DFT results

Task: estimate the MACE-MPA-0+D3(BJ) (machine-learned potential) result for gallium arsenide [F-43m] (lattice fixed to that of GaP).
Answer: VRH shear modulus G 33.94 GPa, Hill-averaged Young's modulus 92.91 GPa, elastic constant C11 141.0 GPa, elastic constant C12 106.5 GPa, elastic constant C44 53.22 GPa and polycrystalline Poisson's ratio ν (Hill average) 0.369
When unstrained GaAs (F-43m) is measured, the shear modulus is 46.6 GPa, the Young's modulus is 116 GPa, the C11 is 118.8 GPa (single crystal, 293 K, ultrasonic) and the Poisson's ratio is 0.244 (isotropic average of measured elastic constants). When unstrained GaAs (zinc blende, F-43m) is measured, the C12 is 53.8 GPa (300 K) and the C44 is 59.4 GPa (300 K).

Q: What does DFT-LDA give for In4Sb3P [P-43m]?
A: The VRH shear modulus G is 22.45 GPa, the Hill-averaged Young's modulus is 58.74 GPa, the elastic constant C11 is 71.55 GPa, the elastic constant C12 is 40.73 GPa, the elastic constant C44 is 28.89 GPa and the polycrystalline Poisson's ratio ν (Hill average) is 0.308.

Task: estimate the PET-OMat-S+D3(BJ) (machine-learned potential) result for Be2AsI [P3m1].
Answer: VRH shear modulus G 19.15 GPa, Hill-averaged Young's modulus 49.04 GPa, elastic constant C11 120.4 GPa, elastic constant C12 47.96 GPa, elastic constant C13 12.48 GPa and elastic constant C33 32.06 GPa

Task: estimate the DFT (PBEsol) result for lutetium tantalate [Cmmm].
Answer: VRH shear modulus G 87.74 GPa, Hill-averaged Young's modulus 228.9 GPa, polycrystalline Poisson's ratio ν (Hill average) 0.305, polycrystalline longitudinal sound velocity 5.854 km/s and transverse sound velocity v_t of the polycrystalline aggregate 3.103 km/s

Task: estimate the PET-OMat-S (machine-learned potential) result for NiCu2Hg [P4/mmm].
Answer: VRH shear modulus G 44.34 GPa, Hill-averaged Young's modulus 119.7 GPa, elastic constant C11 168.5 GPa, elastic constant C12 123.3 GPa, elastic constant C13 111.2 GPa and elastic constant C33 171.6 GPa

Q: What does DFT-LDA give for indium monotelluride [P63/mmc]?
A: The VRH shear modulus G is 13.34 GPa, the Hill-averaged Young's modulus is 33.85 GPa, the elastic constant C11 is 57.53 GPa, the elastic constant C12 is 18.47 GPa, the elastic constant C13 is 11.18 GPa and the elastic constant C33 is 33.20 GPa.

Task: estimate the DFT (PBEsol) result for silicon carbide [P21].
Answer: VRH shear modulus G 88.76 GPa, Hill-averaged Young's modulus 220.3 GPa, polycrystalline Poisson's ratio ν (Hill average) 0.241, polycrystalline longitudinal sound velocity 9.003 km/s, transverse sound velocity v_t of the polycrystalline aggregate 5.257 km/s and Θ_D (elastic) 796.1 K
Experiment gives SiC (3-layer polytype, F-43m) a Debye temperature of 1110 K (calorimetric, T→0 limit from published cryogenic heat capacities). Experiment gives SiC (4H, P63mc) a Poisson's ratio of 0.14. Experiment gives SiC (phase not stated) a shear modulus of 168 GPa (298 K), a longitudinal speed of sound of 13.06 km/s (approximate) and a transverse speed of sound of 7.8 km/s (ceramic, armour-grade tile, density 3.154 g/cm3, ultrasonic). Experiment gives SiC (α, P63mc) a Young's modulus of 410 GPa (ceramic).

Q: What does MEAM (force field) give for CrFeNi2 [P4mm]?
A: The VRH shear modulus G is 58.78 GPa, the Hill-averaged Young's modulus is 158.8 GPa, the elastic constant C11 is 299.9 GPa, the elastic constant C12 is 84.80 GPa, the elastic constant C13 is 149.7 GPa and the elastic constant C33 is 224.4 GPa.

Task: estimate the GFN1-xTB (tight binding) result for germanium-III.
Answer: VRH shear modulus G 37.80 GPa, Hill-averaged Young's modulus 93.33 GPa, relative energy (diamond lattice taken as zero) 157.0 meV per atom, polycrystalline Poisson's ratio ν (Hill average) 0.234 and calculated Vickers hardness (empirical relation) 5.708 GPa
In the lab, Ge (Fd-3m) shows a shear modulus of 55 GPa (polycrystal, 298 K), a Young's modulus of 138 GPa and a microindentation hardness of 7.8 GPa. In the lab, Ge (cubic, Fd-3m) shows a Poisson's ratio of 0.278.

Q: What does PET-OMAD-S+D3(BJ) (machine-learned potential) give for Cs2HgS [Fm-3m]?
A: The VRH shear modulus G is 10.52 GPa, the Hill-averaged Young's modulus is 27.36 GPa, the elastic constant C11 is 29.52 GPa, the elastic constant C12 is 19.56 GPa, the elastic constant C44 is 17.26 GPa and the polycrystalline Poisson's ratio ν (Hill average) is 0.301.

Task: estimate the SevenNet-l3i5 (machine-learned potential) result for Mn2InB2 [Cmmm].
Answer: VRH shear modulus G 59.99 GPa, Hill-averaged Young's modulus 159.9 GPa, polycrystalline Poisson's ratio ν (Hill average) 0.333, polycrystalline longitudinal sound velocity 5.608 km/s, transverse sound velocity v_t of the polycrystalline aggregate 2.805 km/s and Θ_D (elastic) 424.7 K

Q: What does EAM (force field) give for PdPtNi2 [R-3m]?
A: The VRH shear modulus G is 55.96 GPa, the Hill-averaged Young's modulus is 151.9 GPa, the elastic constant C11 is 270.2 GPa, the elastic constant C12 is 143.8 GPa, the elastic constant C13 is 122.3 GPa and the elastic constant C33 is 282.8 GPa.